DFT results

compound & space group & case & theory & remark & result & experiment \\
\hline
Zr$_{3}$NbO$_{8}$ & No. 166 & - & SevenNet-0 (machine-learned potential) & - & elastic constant C$_{44}$ 120.5 GPa; Poisson's ratio from the Hill-averaged bulk and shear moduli 0.322; aggregate compressional wave velocity V$_{P}$ 7.401 km/s; polycrystalline transverse sound velocity 3.791 km/s; Debye temperature from elastic constants 565.1 K & - \\
Al3PAs2 & P3m1 & - & MACE-MPA-0 (machine-learned potential) & - & elastic constant C$_{44}$ 33.06 GPa & - \\
Ni$_{4}$SnSi & No. 187 & - & SevenNet-l3i5 (machine-learned potential) & - & elastic constant C$_{44}$ 14.65 GPa & - \\
Pd & Fm-3m & - & GGA-PBE & - & elastic constant C$_{44}$ 72.91 GPa; Poisson's ratio from the Hill-averaged bulk and shear moduli 0.368; aggregate compressional wave velocity V$_{P}$ 4.521 km/s; polycrystalline transverse sound velocity 2.068 km/s; Debye temperature from elastic constants 278.4 K & C44 71.2 GPa (0 K, low-temperature limit), Poisson's ratio 0.39 (polycrystal, 295 K), longitudinal speed of sound 4540 m/s (fcc, 293 K), transverse speed of sound 1.958 km/s (298 K, quasi-isotropic), Debye temperature 274 K (fcc) \\
IrCo$_{3}$Si$_{4}$ & No. 146 & - & MACE-MPA-0 (machine-learned potential) & - & elastic constant C$_{44}$ 116.5 GPa; Poisson's ratio from the Hill-averaged bulk and shear moduli 0.301; aggregate compressional wave velocity V$_{P}$ 6.821 km/s; polycrystalline transverse sound velocity 3.639 km/s; Debye temperature from elastic constants 536.7 K & - \\
Hf$_{5}$ZrN$_{6}$ & No. 187 & - & MACE-MPA-0 (machine-learned potential) & - & elastic constant C$_{44}$ 126.0 GPa; Poisson's ratio from the Hill-averaged bulk and shear moduli 0.262; aggregate compressional wave velocity V$_{P}$ 6.065 km/s; polycrystalline transverse sound velocity 3.443 km/s; Debye temperature from elastic constants 501.1 K & - \\
InAlP$_{2}$ & No. 156 & - & MACE-MPA-0 (machine-learned potential) & - & elastic constant C$_{44}$ 30.89 GPa; Poisson's ratio from the Hill-averaged bulk and shear moduli 0.304; empirically predicted hardness H$_{V}$ 5.330 GPa; aggregate compressional wave velocity V$_{P}$ 5.915 km/s; polycrystalline transverse sound velocity 3.137 km/s; Debye temperature from elastic constants 364.0 K & - \\
Fe & Fm-3m & - & GGA-PBEsol & doubtful & elastic constant C$_{44}$ 275.6 GPa; Poisson's ratio from the Hill-averaged bulk and shear moduli 0.244; aggregate compressional wave velocity V$_{P}$ 7.823 km/s; polycrystalline transverse sound velocity 4.550 km/s; Debye temperature from elastic constants 701.1 K & Fe (Im-3m): Poisson's ratio 0.293 (293 K, soft), transverse speed of sound 3.26 km/s, Debye temperature 477 K (from elastic constants, low-temperature limit); Fe (bcc, Im-3m): longitudinal speed of sound 5800 m/s \\
Mo & Im-3m & - & GGA-PBEsol & - & elastic constant C$_{44}$ 110.6 GPa; Poisson's ratio from the Hill-averaged bulk and shear moduli 0.300; aggregate compressional wave velocity V$_{P}$ 6.607 km/s; polycrystalline transverse sound velocity 3.530 km/s; Debye temperature from elastic constants 472.1 K & C44 109 GPa (body-centered cubic, quoted earlier experiment), Poisson's ratio 0.32 (bcc, 298 K), longitudinal speed of sound 6.47 km/s (bcc, polycrystal), transverse speed of sound 3.4 km/s (293 K), Debye temperature 460 K (bcc) \\
GaLuO3 & R3 & - & MACE-MPA-0 (machine-learned potential) & - & elastic constant C$_{44}$ 40.48 GPa; Poisson's ratio from the Hill-averaged bulk and shear moduli 0.297; aggregate compressional wave velocity V$_{P}$ 5.246 km/s; polycrystalline transverse sound velocity 2.820 km/s; Debye temperature from elastic constants 407.8 K & - \\
Sr$_{2}$ZrSnO$_{6}$ & No. 83 & - & rigid-ion Morse (force field) & - & elastic constant C$_{44}$ 85.80 GPa & - \\
half-Heusler TiFeTe & - & - & r²SCAN & - & elastic constant C$_{44}$ 70.58 GPa; Poisson's ratio from the Hill-averaged bulk and shear moduli 0.275; aggregate compressional wave velocity V$_{P}$ 5.915 km/s; polycrystalline transverse sound velocity 3.298 km/s; Debye temperature from elastic constants 428.1 K & - \\
Al3N2P & P3m1 & - & PET-OMat-S (machine-learned potential) & - & elastic constant C$_{44}$ 6.40 GPa; Poisson's ratio from the Hill-averaged bulk and shear moduli 0.396; empirically predicted hardness H$_{V}$ 4.318 GPa & - \\
TiO2 & P3221 & - & rigid-ion Morse (force field) & - & elastic constant C$_{44}$ 11.75 GPa; Poisson's ratio from the Hill-averaged bulk and shear moduli 0.401; aggregate compressional wave velocity V$_{P}$ 6.849 km/s; polycrystalline transverse sound velocity 2.783 km/s; Debye temperature from elastic constants 350.3 K & TiO2 (rutile, P42/mnm): Poisson's ratio 0.28, longitudinal speed of sound 9.27 km/s (polycrystal), transverse speed of sound 5.14 km/s (polycrystal, Hill average from single-crystal data), Debye temperature 758 K \\
Mg3SSeTe & P3m1 & - & PET-OMat-S+D3(BJ) (machine-learned potential) & - & elastic constant C$_{44}$ 11.25 GPa; Poisson's ratio from the Hill-averaged bulk and shear moduli 0.373; aggregate compressional wave velocity V$_{P}$ 4.427 km/s; polycrystalline transverse sound velocity 1.995 km/s; Debye temperature from elastic constants 224.0 K & - \\
NiBi$_{2}$SnO$_{6}$ & No. 146 & - & MACE-MPA-0 (machine-learned potential) & - & elastic constant C$_{44}$ 49.63 GPa; Poisson's ratio from the Hill-averaged bulk and shear moduli 0.298; aggregate compressional wave velocity V$_{P}$ 4.437 km/s; polycrystalline transverse sound velocity 2.378 km/s; Debye temperature from elastic constants 331.9 K & - \\
Cu$_{5}$Al$_{3}$ & No. 187 & - & EAM (force field) & - & elastic constant C$_{44}$ 11.29 GPa; Poisson's ratio from the Hill-averaged bulk and shear moduli 0.441; aggregate compressional wave velocity V$_{P}$ 4.606 km/s; polycrystalline transverse sound velocity 1.501 km/s; Debye temperature from elastic constants 208.4 K & - \\
CsTlBr$_{2}$ & No. 164 & - & PET-MAD-S 1.6 (machine-learned potential) & - & elastic constant C$_{44}$ 10.09 GPa; Poisson's ratio from the Hill-averaged bulk and shear moduli 0.337; aggregate compressional wave velocity V$_{P}$ 2.152 km/s; polycrystalline transverse sound velocity 1.068 km/s; Debye temperature from elastic constants 102.2 K & - \\
NiCu$_{2}$Hg & No. 123 & - & MACE-MPA-0 (machine-learned potential) & - & elastic constant C$_{44}$ 66.08 GPa; Poisson's ratio from the Hill-averaged bulk and shear moduli 0.333; aggregate compressional wave velocity V$_{P}$ 4.026 km/s; polycrystalline transverse sound velocity 2.014 km/s; Debye temperature from elastic constants 279.6 K & - \\
Ta$_{2}$WMo$_{2}$C$_{5}$ & No. 156 & - & PET-OMAD-S (machine-learned potential) & - & elastic constant C$_{44}$ 173.8 GPa; Poisson's ratio from the Hill-averaged bulk and shear moduli 0.250; aggregate compressional wave velocity V$_{P}$ 6.697 km/s; polycrystalline transverse sound velocity 3.865 km/s; Debye temperature from elastic constants 580.9 K & - \\
Ni3AgInBi & P3m1 & - & PET-OMat-S (machine-learned potential) & - & elastic constant C$_{44}$ 21.37 GPa; Poisson's ratio from the Hill-averaged bulk and shear moduli 0.389; aggregate compressional wave velocity V$_{P}$ 3.642 km/s; polycrystalline transverse sound velocity 1.551 km/s; Debye temperature from elastic constants 207.1 K & - \\
HfZrB$_{2}$ & No. 123 & - & SevenNet-0 (machine-learned potential) & - & elastic constant C$_{44}$ 49.43 GPa; Poisson's ratio from the Hill-averaged bulk and shear moduli 0.284; aggregate compressional wave velocity V$_{P}$ 5.615 km/s; polycrystalline transverse sound velocity 3.083 km/s; Debye temperature from elastic constants 419.8 K & - \\
InGaAlP$_{3}$ & No. 156 & - & PET-OMat-S (machine-learned potential) & - & elastic constant C$_{44}$ 35.89 GPa; Poisson's ratio from the Hill-averaged bulk and shear moduli 0.262; empirically predicted hardness H$_{V}$ 6.067 GPa; aggregate compressional wave velocity V$_{P}$ 5.784 km/s; polycrystalline transverse sound velocity 3.286 km/s; Debye temperature from elastic constants 384.4 K & - \\
Hg2SSe & R3m & on the lattice of Cd2SSe & LDA & doubtful & elastic constant C$_{44}$ 10.97 GPa; Poisson's ratio from the Hill-averaged bulk and shear moduli 0.415; aggregate compressional wave velocity V$_{P}$ 3.276 km/s; polycrystalline transverse sound velocity 1.251 km/s; Debye temperature from elastic constants 143.2 K & - \\